{"formula": "Fe3SnCd2", "sg": "P4/mmm", "xc": "LDA", "remark": "doubtful: it relaxed to a cell whose proportions differ from the given one's by over 8%", "computed VBM–CBM gap [eV]": 0.0}
{"formula": "Sc2C", "sg": "P-3m1", "case": "-0.75% biaxial strain in the (0001) plane", "xc": "HSE06", "computed VBM–CBM gap [eV]": 0.0}
{"formula": "BeCd3S4", "sg": "I-42m", "case": "+2% uniaxial strain along [110], other dimensions held", "xc": "PBEsol0", "computed VBM–CBM gap [eV]": 3.1}
{"formula": "ScRuZn5", "sg": "P4/mmm", "xc": "LAK", "computed VBM–CBM gap [eV]": 0.0}
{"formula": "MgMn3SeTe3", "sg": "Amm2", "case": "on the lattice of MgZn3SeTe3", "xc": "HSE06", "computed VBM–CBM gap [eV]": 1.6}
{"formula": "MnCoPtAl", "sg": "F-43m", "case": "(110) in-plane biaxial strain of +1%", "xc": "vdW-DF2", "computed VBM–CBM gap [eV]": 0.0}
{"formula": "Hg5STe4", "sg": "Imm2", "xc": "LDA", "computed VBM–CBM gap [eV]": 0.0}
{"formula": "TaNbPdSe6", "sg": "Cm", "case": "on the lattice of TaNbPdS6", "xc": "HSEsol", "computed VBM–CBM gap [eV]": 0.0}
{"formula": "LuAlO3 (LuAP)", "sg": "R3m", "xc": "LDA+U+SOC", "computed VBM–CBM gap [eV]": 3.6}
{"formula": "VCuGa2", "sg": "P4/mmm", "xc": "LDA", "computed VBM–CBM gap [eV]": 0.0}
{"formula": "ordered CdHf0.5Zr0.5N2", "sg": "P2/m", "xc": "LDA (VWN)", "computed VBM–CBM gap [eV]": 1.7}
{"formula": "Mg2PN3", "sg": "Cmc21", "case": "-2.4% uniaxial strain along [010]", "xc": "RS-DDH", "computed VBM–CBM gap [eV]": 5.9, "measured": "unstrained Mg2PN3 (Cmc21): band gap 5.3 eV (powder, N K-edge X-ray emission and absorption spectroscopy)"}